monoclinic Hf3ZrTa2N6 (space group No. 5) by DFT (PBE) -> density of states within about 0.4 eV of the Fermi level 0.342 states/eV per atom
rhombohedral BiInSe2Te (space group No. 160) by r²SCAN+D3(BJ) -> electron effective mass 0.20 electron masses
orthorhombic CuCrSi2O6 (space group No. 21) by PBE+U -> magnetic moment 0.3 μB per atom
hexagonal Ba2MgS3 (space group No. 174) by DFT (PBE) -> calculated smallest direct gap 1.564 eV
rhombohedral TiAl3O6 (space group No. 146), on the lattice of YAl3O6 by DFT (r2SCAN) -> density of states within about 0.2 eV of the Fermi level 0.441 states/eV per atom, spin polarisation near the Fermi level 100 %, largest spin moment on one atom 0.914 μB
cubic ZnIn2S4 (space group No. 227) by DFT (PBEsol) -> calculated band gap 1.3 eV; vs expt.: band gap = 2.4 eV (spinel, 80 K, photoluminescence and resonant Raman)
WMoGeSi3 (space group Amm2), +1% biaxial strain in the (100) plane by DFT (PBEsol) -> energy relative to the unstrained cell 4.447 meV/atom, mean in-plane stress, positive in tension 5.148 GPa
NiSi (space group Pmmn), at 12 GPa by DFT (PBE) -> longest distance from Ni to its first shell of neighbours 2.617 Å, change in volume -6.094 %
CdHgTe2 (space group P-4m2), at 2 GPa by hybrid DFT (HSE06) -> calculated band gap 0.7 eV
CdPbSTe (space group R3m) by PET-OMAD-S (machine-learned potential) -> formation energy -0.4 eV per atom
rock-salt AgCl (space group Fm-3m), +3% uniaxial strain along [001] by GFN1-xTB (tight binding) -> volume 22 Å³ per atom; vs expt.: unstrained AgCl (Fm-3m): volume = 21.33 Å³/atom (diffraction)
rhombohedral In2CTe (space group No. 160), +1% biaxial strain in the (0001) plane by MACE-MPA-0 (machine-learned potential) -> volume 26 Å³ per atom
Sr2GaSbO6 (space group P4/mmm), on the lattice of Ba2GaSbO6 by DFT (PBE) -> elastic constant C44 64.61 GPa, Poisson's ratio (Hill average) 0.217, longitudinal speed of sound in a polycrystal 5.828 km/s, transverse speed of sound in a polycrystal 3.504 km/s, elastic Debye temperature 481.5 K
trigonal Na6S5O (space group No. 143), +1% uniaxial strain along [1-100] by WC -> volume 22 Å³ per atom
trigonal W2MoReS8 (space group No. 156), +1.6% biaxial strain in the (11-20) plane, other dimensions held by GFN1-xTB (tight binding) (remark: doubtful: it relaxed to a cell whose proportions differ from the given one's by over 8%) -> density of states within about 0.4 eV of the Fermi level 0.206 states/eV per atom, energy relative to the unstrained cell 3.386 meV/atom, mean in-plane stress, positive in tension 1.889 GPa
orthorhombic ordered W0.75Mo0.25O3 (space group No. 47) by DFT (PBE) -> calculated band gap 0.4 eV
WS2, 2D form by DFT (PBE) -> mean in-plane Young's modulus of the sheet 138.7 N/m
hcp Ti, -1.6% biaxial strain in the (10-10) plane by DFT-LDA -> volume 16 Å³ per atom; vs expt.: unstrained Ti (P63/mmc): volume = 17.66 Å³/atom (diffraction)
Na4H3F (space group Pm-3m) by rev-vdW-DF2 -> volume 14 Å³ per atom
trigonal Mg2ZnO3 (space group No. 164), +1.2% biaxial strain in the (0001) plane by DFT (r2SCAN) -> volume 10 Å³ per atom
CsScHf2O6 (space group P4/mmm) by DFT (PBE) -> formation energy -2.9 eV per atom
Pb2TiSnO6 (space group I4/m) by DFT (PBE) -> volume 13 Å³ per atom
tetragonal Sr2ZrSnO6 (space group No. 123) by optB88-vdW (remark: doubtful: it includes the strain energy of another functional's geometry) -> formation energy -3.1 eV per atom
InTaS2Se2 (space group Pm) by GW (G0W0 from PBE) (remark: doubtful: the step to a band edge, which was taken from another method's bands, may not hold here) -> calculated smallest direct gap 0.703 eV